First-principles data

When Hf2W3CN4 (P3m1) is calculated with LDA (VWN), the density of states within about 0.2 eV of the Fermi level is 0.355 states/eV per atom.
We ran PBEsol on Cd2HgCu2S5 (R3m) and found that its density of states within about 0.2 eV of the Fermi level is 0.516 states/eV per atom.
When TaRh2Al3 (P4mm) is calculated with MS-B86bl (remark: doubtful: the average over energy may be far from the value at the Fermi level itself, and can even change the other way), the density of states within about 0.2 eV of the Fermi level is 0.474 states/eV per atom.
When TaW3Mo4 (Pmmm) is calculated with rev-vdW-DF2, the density of states within about 0.2 eV of the Fermi level is 0.534 states/eV per atom.
When face-centered cubic gold (-1.5% strain applied along the [001] axis) is calculated with HSE06, the density of states within about 0.2 eV of the Fermi level is 0.234 states/eV per atom, the mean Fermi velocity is 16.35 10⁵ m/s, the energy relative to the unstrained cell is 0.684 meV/atom and the uniaxial stress, positive in tension is -0.595 GPa.
When NiSn (P6_3/mmc) (-0.75% strain applied along the [0001] axis) is calculated with LDA (VWN), the density of states within about 0.2 eV of the Fermi level is 0.521 states/eV per atom and the mean Fermi velocity is 7.080 10⁵ m/s.
We ran rev-vdW-DF2 on TaW (Pmm2) (remark: doubtful: the average over energy may be far from the value at the Fermi level itself, and can even change the other way) and found that its density of states within about 0.2 eV of the Fermi level is 0.916 states/eV per atom.
We ran r2SCAN on Pt2CdCu (P4/mmm) and found that its density of states within about 0.2 eV of the Fermi level is 0.376 states/eV per atom, its mean Fermi velocity is 7.889 10⁵ m/s, its Drude plasma energy (mean over directions) is 6.788 eV, its Drude plasma energy (in the basal plane) is 6.961 eV, its Drude plasma energy (along c) is 6.428 eV and its resistivity times mean free path, ρλ (mean over directions) is 9.613 10⁻¹⁶ Ω m².
When BaAgZnAl2 (Imm2) is calculated with HSE12s+SOC, the density of states within about 0.2 eV of the Fermi level is 0.563 states/eV per atom.
We ran PBEsol on VW (P4/nmm) and found that its density of states within about 0.2 eV of the Fermi level is 0.827 states/eV per atom, its mean Fermi velocity is 5.249 10⁵ m/s, its Drude plasma energy (mean over directions) is 7.327 eV, its Drude plasma energy (in the basal plane) is 7.328 eV, its Drude plasma energy (along c) is 7.324 eV and its resistivity times mean free path, ρλ (mean over directions) is 6.193 10⁻¹⁶ Ω m².
We ran AM05 on LaPdZnGe2 (I-4m2) and found that its density of states within about 0.2 eV of the Fermi level is 0.246 states/eV per atom.
When CuZr2As3 (P-4m2) is calculated with HSE06, the density of states within about 0.2 eV of the Fermi level is 0.243 states/eV per atom, the shear modulus (Hill average) is 49.99 GPa, the Young's modulus (Hill average) is 131.7 GPa, the elastic constant C11 is 200.9 GPa, the elastic constant C12 is 91.62 GPa and the elastic constant C13 is 75.80 GPa.
We ran PBEsol on CoNi2AgAl4 (P4/mmm) and found that its density of states within about 0.2 eV of the Fermi level is 0.529 states/eV per atom, its shear modulus (Hill average) is 59.63 GPa, its Young's modulus (Hill average) is 159.0 GPa, its elastic constant C11 is 272.4 GPa, its elastic constant C12 is 65.26 GPa and its elastic constant C13 is 144.8 GPa.
When Ti3NiRh2 (P4/mmm) (lattice fixed to that of Ti3IrRh2) is calculated with PBEsol, the density of states within about 0.2 eV of the Fermi level is 1.357 states/eV per atom.
When LaCu2P2 (P-3m1) is calculated with TPSS, the density of states within about 0.2 eV of the Fermi level is 0.575 states/eV per atom.
When TiPtGe (P-62m) is calculated with HSE06, the density of states within about 0.2 eV of the Fermi level is 0.380 states/eV per atom.
We ran PBEsol on Pd2CuAl (P4/mmm) and found that its density of states within about 0.2 eV of the Fermi level is 0.181 states/eV per atom, its mean Fermi velocity is 7.150 10⁵ m/s, its Drude plasma energy (mean over directions) is 4.686 eV, its Drude plasma energy (in the basal plane) is 4.105 eV, its Drude plasma energy (along c) is 5.673 eV and its resistivity times mean free path, ρλ (mean over directions) is 18.28 10⁻¹⁶ Ω m².
When Zr2P2O (C2/m) (-3% isotropic strain within the (100) plane) is calculated with PBEsol, the density of states within about 0.2 eV of the Fermi level is 0.182 states/eV per atom, the energy relative to the unstrained cell is 25.49 meV/atom and the mean in-plane stress, positive in tension is -7.892 GPa.
When cubic perovskite BaNbO3 (Pm-3m) is calculated with SCAN, the density of states within about 0.2 eV of the Fermi level is 0.252 states/eV per atom.
We ran LDA on NiSnSb (R-3m) and found that its density of states within about 0.2 eV of the Fermi level is 0.527 states/eV per atom.
When GePb2C2Sn (P3m1) is calculated with TPSS, the density of states within about 0.2 eV of the Fermi level is 0.421 states/eV per atom.
When Zr2N (P-31m) is calculated with r²SCAN-L, the density of states within about 0.2 eV of the Fermi level is 0.859 states/eV per atom.
We ran PBEsol on FeCo2Sb (I4/mmm) and found that its density of states within about 0.2 eV of the Fermi level is 1.010 states/eV per atom, its mean Fermi velocity is 2.629 10⁵ m/s, its spin polarisation near the Fermi level is -48.17 % and its largest spin moment on one atom is 2.712 μB.
When ScGe2 (Cmcm) (+2% biaxial strain in the (001) plane, other dimensions held) is calculated with HSE06, the density of states within about 0.2 eV of the Fermi level is 0.372 states/eV per atom, the energy relative to the unstrained cell is 8.604 meV/atom and the mean in-plane stress, positive in tension is 3.612 GPa.
When V2MoPd (P4/nmm) is calculated with r²SCAN+D3(BJ), the density of states within about 0.2 eV of the Fermi level is 0.689 states/eV per atom.
We ran LDA on Zr2PdZn (P4/mmm) and found that its density of states within about 0.2 eV of the Fermi level is 0.767 states/eV per atom and its mean Fermi velocity is 3.627 10⁵ m/s.
When W7Ru (C2/m) is calculated with PBEsol, the density of states within about 0.2 eV of the Fermi level is 0.733 states/eV per atom, the shear modulus (Hill average) is 145.2 GPa, the Young's modulus (Hill average) is 378.5 GPa, the Poisson's ratio (Hill average) is 0.304, the longitudinal speed of sound in a polycrystal is 5.255 km/s and the transverse speed of sound in a polycrystal is 2.790 km/s.
When Sr3Fe2O5 (Immm) (at 2 GPa) is calculated with LDA+U, the density of states within about 0.2 eV of the Fermi level is 0.087 states/eV per atom, the spin polarisation near the Fermi level is 59.40 % and the largest spin moment on one atom is 3.666 μB. Measurements on Sr3Fe2O5 (Immm) at ambient pressure find an ordered moment of 2.76 μB (for Fe, 1.4 K, neutron powder diffraction).
We ran LAK on MgNb2Ti (P4/mmm) (on the lattice of MgZr2Ti) and found that its density of states within about 0.2 eV of the Fermi level is 1.460 states/eV per atom and its mean Fermi velocity is 1.728 10⁵ m/s.
We ran TM on Ir3Au (Cmmm) and found that its density of states within about 0.2 eV of the Fermi level is 1.420 states/eV per atom and its mean Fermi velocity is 3.482 10⁵ m/s.
When Nb3Ru4Cu (I4/mmm) (-3.6% isotropic strain within the (001) plane) is calculated with WC (remark: doubtful), the density of states within about 0.2 eV of the Fermi level is 0.403 states/eV per atom.
When Ti2CuAl5 (P4/mmm) is calculated with rSCAN, the density of states within about 0.2 eV of the Fermi level is 0.870 states/eV per atom.